Computed values

Task: estimate the DFT (r2SCAN) result for the rhenium silicide Re$_{3}$Si (Fm$\bar{3}$m, #225).
Answer: formation energy 0.12 eV/atom
Experimentally, Re3Si (phase not stated) has a formation enthalpy of -12.6 kcal/mol (298 K).

Task: estimate the rMS-RPBEl result for the scandium aluminum gallium nitride Sc$_{3}$AlGaN$_{5}$ (Imm2, #44).
Answer: formation energy -1.19 eV/atom

Task: estimate the OFR2 result for YCo2P2 (P4/nmm) (remark: doubtful: it includes the strain energy of another functional's geometry).
Answer: formation energy -1.04 eV/atom

Task: estimate the MS0 result for the Ir-Ga compound Ir$_{5}$Ga$_{3}$ (Cmmm, #65) (remark: doubtful: it includes the strain energy of another functional's geometry).
Answer: formation energy -0.19 eV/atom

Task: estimate the r2SCAN+D3(BJ) result for ZrTi2Se6 (P-31m).
Answer: formation energy -1.38 eV/atom

Task: estimate the DFT-PBEsol result for Ta3Ti5 (R32).
Answer: formation energy 0.09 eV/atom

Q: What does MS-PBEl give for Ba$_{2}$SrCaP$_{2}$O (Cmme, #67)?
A: The formation energy is -1.65 eV/atom.

Q: What does DFT-PBEsol give for La2RhPdB2N2 (P-4m2)?
A: The formation energy is -1.14 eV/atom.

Task: estimate the DFT (r2SCAN) result for the Ti-Ni-Al compound TiNiAl$_{4}$ (F222, #22).
Answer: formation energy -0.25 eV/atom

Task: estimate the DFT-PBEsol result for the Ir-Ni compound Ir$_{7}$Ni (Fm$\bar{3}$m, #225).
Answer: formation energy 0.04 eV/atom

Q: What does DFT-PBEsol give for the ruthenium nickel palladium silicide Ru$_{2}$NiPdSi$_{2}$ (P4/mmm, #123)?
A: The formation energy is -0.35 eV/atom.

Q: What does DFT (LDA) give for GeBi$_{2}$Te$_{4}$ (R$\bar{3}$m, #166) (R$\bar{3}$m site ordering, fraction of unlike pairs = 20%) (remark: doubtful: it includes the strain energy of another functional's geometry)?
A: The formation energy is -0.16 eV/atom.
Experiment gives GeBi2Te4 (alloy, R-3m) a formation enthalpy of -114 kJ/mol, or -0.1688 eV/atom (quantitative DTA).

Q: What does DFT (r2SCAN) give for Ag12Al5Zn (P-62m)?
A: The formation energy is -0.06 eV/atom.

Task: estimate the PET-MAD-S 1.6 (machine-learned potential) result for Cu$_{2}$PbSe$_{2}$Te (Imm2, #44).
Answer: formation energy -0.22 eV/atom

Q: What does r2SCAN+SOC give for Ge$_{3}$ZnS$_{4}$ (R$\bar{3}$m, #166) (remark: doubtful: it includes the strain energy of another functional's geometry)?
A: The formation energy is -0.27 eV/atom.

Task: estimate the r2SCAN+rVV10 result for the Co-Ag-Cu-Al compound CoAgCu$_{2}$Al$_{6}$ (P3m1, #156).
Answer: formation energy -0.23 eV/atom

Task: estimate the DFT (r2SCAN) result for the Ti-Co-Ni compound Ti$_{4}$CoNi$_{3}$ (P$\bar{1}$, #2) (P$\bar{1}$ site ordering, fraction of unlike pairs = 50%).
Answer: formation energy -0.38 eV/atom

Q: What does RPA@r2SCAN give for the platinum telluride Pt$_{2}$Te (P6$_{3}$/mmc, #194)?
A: The formation energy is -0.15 eV/atom.

Q: What does vdW-DF-cx give for Li$_{2}$Sn$_{3}$SiTe$_{6}$ (C2/m, #12) (remark: doubtful: it includes the strain energy of another functional's geometry)?
A: The formation energy is -0.40 eV/atom.

Task: estimate the DFT (r2SCAN) result for the Ag-Sn compound Ag$_{4}$Sn (R$\bar{3}$m, #166).
Answer: formation energy 0.11 eV/atom

Q: What does hybrid DFT (HSE06) give for the Cd-Sn-Bi compound CdSnBi$_{2}$ (Pmmn, #59) (remark: doubtful: it includes the strain energy of another functional's geometry)?
A: The formation energy is 0.10 eV/atom.

Task: estimate the mBEEF result for infinite-layer YNiO$_{2}$ (remark: doubtful).
Answer: formation energy -2.39 eV/atom

Q: What does DFT-PBEsol give for Y$_{6}$AsS$_{4}$ (Cmcm, #63)?
A: The formation energy is -1.86 eV/atom.

Task: estimate the hybrid DFT (HSE06) result for Rb$_{2}$GeBr$_{2}$I$_{2}$ (I4/mmm, #139).
Answer: formation energy -1.28 eV/atom